Simulation summary

| compound | space group | case | theory | remark | result | experiment |
|---|---|---|---|---|---|---|
| Cu2TaMg | Pmmm, #47 | - | MS-B86bl | - | N(E) within ~0.2 eV of EF 0.585 states/eV per atom; mean carrier speed at the Fermi energy 5.698 10⁵ m/s | - |
| B19 IrW | - | - | DFT-r2SCAN | - | cell parameter a 4.457 Å; lattice parameter b 2.766 Å; c-axis length 4.826 Å; theoretical density 20.99 g/cm3; mean nearest-neighbor separation 2.721 Å; minimum first-shell coordination distance d_min of Ir 2.721 Å | a = 4.452, b = 2.76, c = 4.811 Å (diffraction, on the paper's own axes) |
| Cs2TeN2 | R-3m, #166 | - | AM05 | - | electron effective mass m* 1.40 m_0 | - |
| AlZn2Au3 | Cmmm, #65 | under 2.5 GPa pressure | DFT-HSE06 | - | frequency of the lowest Γ-point optical mode (negative values denote imaginary frequencies) 15.39 cm-1 | - |
| La2Al2SeS3 | Cm | - | DFT-r2SCAN | - | electron effective mass m* 0.48 m_0 | - |
| MoLi2NaF6 | R-3, #148 | under uniaxial strain of +1.5% in the [0001] direction | mBJ | - | net spin moment 0.3 μ_B/atom | - |
| InGa4PAs4 | R3m | -0.75% biaxial strain in the (0001) plane | DFT-HSE06 | - | atomic volume 23 Å³ per atom | - |
| HgMg2SeTe2 | P1, #1 | - | GW (G₀W₀@HSE06) | - | calculated band gap 2.3 eV | - |
| InNbTiHf | P4mm, #99 | - | WC | - | N(E) within ~0.2 eV of EF 0.984 states/eV per atom; mean carrier speed at the Fermi energy 3.272 10⁵ m/s | - |
| NbRh4Al5 | P4/mmm | on the lattice of NbNi4Al5 | DFT-PBEsol | - | phonon-limited basal-plane resistivity at 300 K 8.291 μΩ cm; c-axis electron-phonon resistivity at 300 K 10.69 μΩ cm; dimensionless electron–phonon coupling λel-ph 0.176; electron mean free path at 300 K 24.32 nm | - |
| NbW3Al4 | Pm | - | OFR2 | - | atomic volume 15 Å³ per atom | - |
| FeV2NbTi2 | C2/m, #12 | (100) plane strained biaxially by -1.5% | DFT-r2SCAN | without LO-TO splitting | highest optical phonon frequency at Γ 389 cm-1 | - |